Calculated properties

Formula  Symmetry  measured  Method  Remark  Volume [Å³ per atom]
Al5AsP2Sb2  P1  -  MACE-MPA-0 (machine-learned potential)  -  24
LaI3  R-3  -  LDA  -  45
zinc-blende CdTe  -  volume 34.01 Å³/atom (diffraction)  Stillinger-Weber (force field)  -  34
α-V2O5  Pmmn  volume 12.91 Å³/atom (diffraction)  r²SCAN+D3(BJ)  -  12
Ga2PAs  P3m1  -  PET-MAD-S 1.6 (machine-learned potential)  -  22
PtSeTe  P3m1  -  PET-MAD-S 1.6 (machine-learned potential)  -  24
3R-AgGaO2  -  AgGaO2 (Pna21): volume 13.59 Å³/atom (293 K, diffraction)  GGA-PBEsol  -  12
AlN  Fm-3m  AlN (P63mc): volume 10.43 Å³/atom (diffraction)  LDA  -  8
TiMnGa2  Pmmm  -  MACE-MPA-0 (machine-learned potential)  -  15
Al4GeO8  C2/m  -  rigid-ion Morse (force field)  -  10
CaSn3Se2S2  P4/mmm  -  r²SCAN  -  26
rh-In2O3  -  volume 12.61 Å³/atom (diffraction)  GGA-PBE  -  13
InAlPAs  Pmm2  -  GFN1-xTB (tight binding)  -  24
SiGe7  P-43m  -  Tersoff (force field)  -  22
TiVSi4  Amm2  -  GGA-PBEsol  -  13
HfNb2Zr2N5  Cm  -  GGA-PBE  -  12
InGa4Sb5  Cm  -  PET-OMat-S (machine-learned potential)  -  31
C  R-3m  C (Fd-3m): volume 5.67 Å³/atom (303 K, diffraction)  r²SCAN+rVV10  -  9
SnSi2O6  C2  -  MACE-MPA-0+D3(BJ) (machine-learned potential)  -  14
InCu3O2  P2  -  GGA-PBE  -  16
Sc4InN5  R-3m  -  PET-OMAD-S (machine-learned potential)  -  11
Sn2Pb2Ge4SeS7  Cm  -  rVV10  -  25
W2GeSi3  Amm2  -  SevenNet-l3i5 (machine-learned potential)  -  14
Na3LiH4  Pm-3m  -  GGA-PBE  -  13
BaSrF2Cl2  Imma  -  PET-MAD-S 1.6+D3(BJ) (machine-learned potential)  -  21
Sc2InN3  P21/m  -  GGA-PBEsol  -  12
LiMnAs  P4/nmm  -  PET-OMat-S (machine-learned potential)  not the ground state  16
Zn3SSe2  R3  -  MACE-MPA-0 (machine-learned potential)  -  23
Zr2CoFeIn  Cmmm  -  PET-OMat-S (machine-learned potential)  -  17
In6P2As3Sb  Cm  -  GFN1-xTB (tight binding)  -  28
Mn2InB2  Cmmm  -  GGA-PBE  -  11
Sc4AlN5  I4/m  -  PET-OMAD-S (machine-learned potential)  -  11